Calculated properties

| compound | symmetry | system | expt. | functional | bulk modulus [GPa] |
|---|---|---|---|---|---|
| SiP (silicon phosphide) | P6₃/mmc | - | - | r²SCAN+rVV10 | 41 |
| β-Ti₃Au | - | - | - | r2SCAN | 145 |
| Pt₃WO₆ | R3̄ | - | - | r2SCAN | 233 |
| Bi₂SbTe | R3̄m | - | - | r²SCAN+rVV10 | 57 |
| Cr2MnC3 | P-62m | no spin | - | r2SCAN | 368 |
| Zr3NiRuRhIn3 | P-6 | - | - | r2SCAN | 135 |
| Fe₈Co₃Au | P4/mmm | - | - | r2SCAN | 188 |
| zinc blende silicon carbide | - | - | bulk modulus = 220 GPa (β) | r²SCAN+rVV10 | 229 |
| Cu₂MoO₄ | R3̄ | - | - | r²SCAN+U | 44 |
| Li₂MgGa | P4/nmm | - | - | r2SCAN | 37 |
| MnIr₂Se₄ | Fd3̄m | - | - | r2SCAN | 94 |
| Ti₃WO | P4/mmm | - | - | r2SCAN | 170 |
| Zn₃BeSe₄ | P4̄3m | - | - | r2SCAN | 68 |
| HBr | Pnma | - | - | r²SCAN+D4 | 6 |
| Mg8Ni3Mn2O13 | P1 | - | - | r²SCAN+U | 174 |
| brannerite-type MnV2O6 | C2/m | - | - | r2SCAN | 75 |
| In₂S₃ (indium sulfide) | R3̄c | - | In2S3 (I41/amd): bulk modulus = 63 GPa (powder, high-pressure X-ray diffraction) | r²SCAN+rVV10 | 86 |
| InAlP₂ | P4̄2c | - | - | r²SCAN+rVV10 | 81 |
| In₃SnO₆ | R3̄ | - | - | r2SCAN | 152 |
| BeScAlTiO₆ | P2₁/c | - | - | r2SCAN | 207 |
| α-magnesium silver antimonide | - | - | - | r²SCAN+rVV10 | 66 |
| Lu2Sc2Ag3Al | P-4m2 | - | - | PBEsol | 85 |
| LiFe3Te4 | P-43m | - | - | r2SCAN | 39 |
| ZnV₄O₁₁ | C2/m | - | - | r2SCAN | 75 |